beta1-AlCu3 (No. 225) was studied in r2SCAN+D3(BJ), where its volume equals 11.8 Å³/atom.

Br2Cl4Cs2Sn (No. 139) was studied in LDA, where its volume equals 29.1 Å³/atom.

ZnZrRuRh (F-43m) was studied in r2SCAN-L, where its volume equals 15.6 Å³/atom.

Within r²SCAN, ordered Cd0.2Zn0.8S0.8Te0.2 (No. 160) is found to have a volume of 22.4 Å³/atom.

Within PET-OMat-S+D3(BJ) (machine-learned potential), In2S2Se2Zn (No. 1) is found to have a volume of 25.1 Å³/atom.

Within SevenNet-0 (machine-learned potential), Br6LaRb3 (No. 148) is found to have a volume of 46.6 Å³/atom.

Within r²SCAN, MgO2 (Immm) is found to have a volume of 9.4 Å³/atom.

AgAu2RbSe2 (No. 12) was studied in LDA, where its volume equals 26.5 Å³/atom.

Heusler AlMnRh2 was studied in r²SCAN, where its volume equals 13.6 Å³/atom.

Within HSE06+D3(BJ), BiSb3Te6 (No. 6) is found to have a volume of 30.9 Å³/atom.

Within HSE06, AuNiSrZn2 (No. 63) is found to have a volume of 19.9 Å³/atom.

AgMg2Pt (No. 123) was studied in r²SCAN, where its volume equals 16.7 Å³/atom.

AgCu3Ir (No. 8) was studied in PET-OMAD-S (machine-learned potential), where its volume equals 13.1 Å³/atom.

MgNbPt2 (P4/mmm) was studied in optB88-vdW, where its volume equals 16.2 Å³/atom.

B2LaNRh2 (No. 139) was studied in PBEsol, where its volume equals 12.3 Å³/atom.

ordered Ge0.375Si0.625 (No. 160) was studied in HSE12s, where its volume equals 21.0 Å³/atom.

Zn2BN2Cl (C2/c) was studied in PBEsol0, where its volume equals 13.7 Å³/atom.

SrTiO3 (R-3) (-1.5% biaxial strain in the (10-10) plane) was studied in PET-OMAD-S+D3(BJ) (machine-learned potential), where its volume equals 12.4 Å³/atom. When unstrained SrTiO3 (Pm-3m) is measured, the volume is 11.91 Å³/atom (diffraction).

AuLuO2 (No. 166) was studied in r²SCAN, where its volume equals 15.7 Å³/atom.

Within PET-MAD-S 1.6 (machine-learned potential), CaPbSO6 (P312) is found to have a volume of 12.4 Å³/atom.

Within HSE06, NbNi (No. 129) is found to have a volume of 14.3 Å³/atom.

AgCl6MnSc (No. 149) was studied in MACE-MPA-0 (machine-learned potential), where its volume equals 25.6 Å³/atom.

Within r2SCAN+D3(BJ), NaH2N (P-421m) (-1.5% biaxial strain in the (001) plane) is found to have a volume of 9.2 Å³/atom. When unstrained NaH2N (Fddd) is measured, the volume is 11.79 Å³/atom (diffraction).

Within LDA, KAg3ZrSe4 (P-43m) is found to have a volume of 27.9 Å³/atom.

PtSn2Ti6 (No. 189) was studied in PBEsol, where its volume equals 17.7 Å³/atom.

Within r2SCAN+D3(BJ), Cd4Zn3S6Se (R3m) (at 2 GPa) is found to have a volume of 22.2 Å³/atom.

Within HISS, InGa4As2Sb3 (Imm2) (+2% biaxial strain in the (001) plane) is found to have a volume of 27.6 Å³/atom.

Within r²SCAN, rocksalt MgSe (No. 225) ((110) biaxial strain, ε = +4.5%) is found to have a volume of 21.8 Å³/atom.

Within PBEsol+D4, BN (No. 216) is found to have a volume of 5.8 Å³/atom. When it is measured, the volume is 5.91 Å³/atom (diffraction).

AuS2 (No. 205) was studied in PBEsol, where its volume equals 18.9 Å³/atom.

Cu2Na2SnTe4 (No. 12) was studied in MACE-MPA-0 (machine-learned potential), where its volume equals 27.7 Å³/atom.

ordered Mg0.5Zn0.5Hf0.5Ti0.5N2 (No. 10) ((001) biaxial strain, ε = +1.2%) was studied in r²SCAN, where its volume equals 10.7 Å³/atom.